MACE-MPA-0 (machine-learned potential) predicts that Fe$_5$Co$_4$Mn (space group P4/mmm, no. 123) has an elastic constant C44 of 140.7 GPa, a Poisson's ratio (Hill average) of 0.271, a longitudinal speed of sound in a polycrystal of 6.148 km/s, a transverse speed of sound in a polycrystal of 3.444 km/s and an elastic Debye temperature of 504.0 K.

SevenNet-l3i5 (machine-learned potential) gives ScBi$_2$AlO$_6$ (space group R3, no. 146) an elastic constant C44 of 49.11 GPa, a Poisson's ratio (Hill average) of 0.281, a longitudinal speed of sound in a polycrystal of 4.855 km/s, a transverse speed of sound in a polycrystal of 2.679 km/s and an elastic Debye temperature of 381.5 K.

MACE-MPA-0 (machine-learned potential) predicts that NbTiN$_2$ (space group P4/mmm, no. 123) (in the unit cell of HfTiN$_2$) has an elastic constant C44 of 58.36 GPa, a Poisson's ratio (Hill average) of 0.320, a longitudinal speed of sound in a polycrystal of 7.266 km/s, a transverse speed of sound in a polycrystal of 3.741 km/s and an elastic Debye temperature of 564.9 K.

PET-MAD-S 1.6 (machine-learned potential) predicts that VSiC$_2$ (space group P3m1, no. 156) has an elastic constant C44 of 81.19 GPa, a Poisson's ratio (Hill average) of 0.284, a longitudinal speed of sound in a polycrystal of 9.495 km/s, a transverse speed of sound in a polycrystal of 5.211 km/s and an elastic Debye temperature of 779.5 K.

PET-OMat-S (machine-learned potential) predicts that TaNbN$_2$ (space group P$\bar{6}$m2, no. 187) has an elastic constant C44 of 190.9 GPa, a Poisson's ratio (Hill average) of 0.231, a longitudinal speed of sound in a polycrystal of 7.371 km/s, a transverse speed of sound in a polycrystal of 4.360 km/s and an elastic Debye temperature of 646.0 K.

EAM (force field) gives AlMoCo6 (space group P-6m2) an elastic constant C44 of 49.82 GPa, a Poisson's ratio (Hill average) of 0.381, a longitudinal speed of sound in a polycrystal of 4.866 km/s, a transverse speed of sound in a polycrystal of 2.132 km/s and an elastic Debye temperature of 310.8 K.

MACE-MPA-0 (machine-learned potential) gives CuZnPb$_2$O$_6$ (space group R3, no. 146) an elastic constant C44 of 26.37 GPa, a Poisson's ratio (Hill average) of 0.380, a longitudinal speed of sound in a polycrystal of 4.434 km/s, a transverse speed of sound in a polycrystal of 1.954 km/s and an elastic Debye temperature of 282.7 K.

SevenNet-0 (machine-learned potential) predicts that In$_7$PAs$_6$ (space group R3m, no. 160) has an elastic constant C44 of 15.95 GPa.

MACE-MPA-0 (machine-learned potential) gives Ga$_2$AlP$_2$As (space group I$\bar{4}$m2, no. 119) an elastic constant C44 of 54.38 GPa.

r2SCAN meta-GGA predicts that MoPb2 (space group P6222) has an elastic constant C44 of 47.13 GPa, a Poisson's ratio (Hill average) of 0.307, a longitudinal speed of sound in a polycrystal of 3.514 km/s, a transverse speed of sound in a polycrystal of 1.853 km/s and an elastic Debye temperature of 219.9 K.

PET-MAD-S 1.6 (machine-learned potential) gives Te$_2$MoO$_9$ (space group P4/mmm, no. 123) an elastic constant C44 of 74.19 GPa.

PET-OMat-S (machine-learned potential) gives HfZr (space group P$\bar{6}$m2, no. 187) an elastic constant C44 of 41.74 GPa, a Poisson's ratio (Hill average) of 0.288, a longitudinal speed of sound in a polycrystal of 4.065 km/s, a transverse speed of sound in a polycrystal of 2.217 km/s and an elastic Debye temperature of 259.2 K.

PET-OMAD-S (machine-learned potential) gives Ga$_7$AlN$_2$As$_6$ (space group R3, no. 146) an elastic constant C44 of 46.71 GPa, a Poisson's ratio (Hill average) of 0.247, a longitudinal speed of sound in a polycrystal of 4.901 km/s, a transverse speed of sound in a polycrystal of 2.840 km/s and an elastic Debye temperature of 358.4 K.

rVV10 predicts that NaCl-type ThS has an elastic constant C44 of 7.62 GPa and a Poisson's ratio (Hill average) of 0.367.

DFT-LDA predicts that Ag (space group Fm-3m) has an elastic constant C44 of 58.24 GPa, a Poisson's ratio (Hill average) of 0.374, a longitudinal speed of sound in a polycrystal of 4.122 km/s, a transverse speed of sound in a polycrystal of 1.847 km/s and an elastic Debye temperature of 246.0 K. Experimentally, Ag (Fm-3m) has a C44 of 46 GPa (fcc, single crystal), a Poisson's ratio of 0.37 (polycrystal, 295 K), a longitudinal speed of sound of 3640 m/s (fcc, 293 K), a transverse speed of sound of 1610 m/s (298 K) and a Debye temperature of 215 K (representative value).

SevenNet-l3i5 (machine-learned potential) gives InAgO (space group P4/mmm) an elastic constant C44 of 9.78 GPa, a Poisson's ratio (Hill average) of 0.387, a longitudinal speed of sound in a polycrystal of 2.920 km/s, a transverse speed of sound in a polycrystal of 1.252 km/s and an elastic Debye temperature of 162.6 K.